* rock-salt sodium fluoride, +0.75% biaxial strain in the (111) plane: PBE volume 13 Å³/atom; vs experiment: unstrained NaF (Fm-3m): volume = 12.49 Å³/atom (341 K, diffraction)
* SnSSe (P3m1), -2.4% biaxial strain in the (0001) plane: CHGNet 0.3.0+D3(BJ) (machine-learned potential) volume 23 Å³/atom
* Pb3CaSr2O9 (Cmmm): LDA volume 15 Å³/atom
* zirconium nitride (ZrN) (P63/mmc), -0.5% uniaxial strain along [0001]: r2SCAN volume 12 Å³/atom; vs experiment: unstrained ZrN (Fm-3m): volume = 11.99 Å³/atom (diffraction)